Simulation summary

| Compound | Symmetry | Case | Functional | Remark | Result | observed |
|---|---|---|---|---|---|---|
| Ag3ZrF7 | R3m | - | PET-MAD-S 1.6 (machine-learned potential) | - | elastic constant C44 16.49 GPa; Poisson's ratio (Hill average) 0.385; longitudinal speed of sound in a polycrystal 3.649 km/s; transverse speed of sound in a polycrystal 1.580 km/s; elastic Debye temperature 220.1 K | - |
| BaNbP2O8 | P-3m1 | - | r²SCAN | doubtful: a missing or small moment may come from starting with too little spin, or none | density of states within about 0.4 eV of the Fermi level 0.383 states/eV per atom | - |
| Cu4Zr2Te5S | Cm | +4.5% biaxial strain in the (001) plane | evGW@r2SCAN | - | calculated band gap 0.81 eV | - |
| cubic hafnium(IV) nitride | I-43d | +1.5% biaxial strain in the (110) plane | PET-MAD-S 1.6 (machine-learned potential) | - | volume 11.0 Å³ per atom | unstrained Hf3N4 (I-43d): volume = 10.75 Å³/atom (diffraction) |
| Lu5BiTe4 | Immm | - | HSE06 | - | calculated band gap 0.00 eV | - |
| KTlI2 | R-3m | - | LDA | - | calculated band gap 2.77 eV | - |
| BaOsF6 | R-3m | at 2.5 GPa | LDA | - | calculated band gap 0.00 eV | - |
| WPd8 | I4/mmm | +1.2% shear strain between [100] and [001] | r²SCAN | - | calculated band gap 0.00 eV | - |